Simulation summary

A 2D form of ordered GaSe0.5S0.5 [R3m, #160] (1 layer) was studied in PBE+D3(BJ) (remark: doubtful), where its E_vac − E_CBM equals 3.97 eV.
The (10-11) surface plane of ordered Hf0.2Zr0.8Se2 [R-3m, #166] (8.5 Å film) was studied in r2SCAN+SOC, where its E_vac − E_CBM equals 5.51 eV.
Within PBE0@PBE, the (11-20) surface plane of ordered Mg0.5Zn0.5Se [R3m, #160] (8.2 Å film) is found to have an E_vac − E_CBM of 3.06 eV.
Within PW91, the (11-20) surface plane of Cd2ZnTe3 [P3m1, #156] (9.0 Å film) is found to have an E_vac − E_CBM of 3.62 eV.
The (11-20) surface of CsLuS2 [R-3m] (5.9 Å film) was studied in PBEsol, where its E_vac − E_CBM equals 2.14 eV.
A slab cut parallel to the (010) plane of K2Au2GeSe4 (about 10 Å thick (on the ordered crystal's own axes), with S for the outermost Se) was studied in PBE, where its E_vac − E_CBM equals 3.59 eV.
Within r2SCAN+D4, a 2D form of ordered GaTe0.5Se0.5 [P-3m1, #164] (2 layers) (remark: doubtful) is found to have an E_vac − E_CBM of 4.45 eV.
When PbS (Fm-3m) is measured, the electron affinity is 4.6 eV (300 K). The (001) surface plane of galena (PbS) [Fm-3m, #225] (14.8 Å film) was studied in vdW-DF-C09, where its E_vac − E_CBM equals 3.58 eV.
Measurements on AlN (wurtzite, P63mc) find an electron affinity of 1.9 eV (298 K). Within PBEsol+D3(BJ), the (110) surface plane of cubic AlN [F-43m, #216] (10.8 Å film) is found to have an E_vac − E_CBM of 3.05 eV.
Measurements on CuInSe2 (chalcopyrite, I-42d) find an electron affinity of 4.7 eV. Within PBE, the (110) surface plane of chalcopyrite CuInSe2 (4.1 Å film) is found to have an E_vac − E_CBM of 3.86 eV.
In the lab, the (10-10) surface of ZnO (P63mc) shows an electron affinity of 4.6 eV ((10-10) face). The (10-10) surface plane of B4 ZnO (11.4 Å film) was studied in PBE, where its E_vac − E_CBM equals 4.89 eV.
A (110) film of AlP (about 12 Å thick, with Sb for the outermost P) was studied in PBE, where its E_vac − E_CBM equals 4.42 eV.
The (11-20) surface plane of hexagonal delafossite ScCuO2 (8.0 Å film) was studied in HSEsol, where its E_vac − E_CBM equals 1.44 eV.
A 2D form of ordered W0.5Mo0.5Te2 [Pmmn, #59] (2 layers) was studied in r2SCAN+rVV10, where its E_vac − E_CBM equals 3.87 eV.
Within LDA, the (11-20) surface plane of GeSi3C3Sn [P3m1, #156] (8.3 Å film) is found to have an E_vac − E_CBM of 4.54 eV.
A 2D form of ordered InTe0.5Se0.5 [P3m1, #156] (3 layers) was studied in PBEsol+D3 (remark: doubtful), where its E_vac − E_CBM equals 4.82 eV.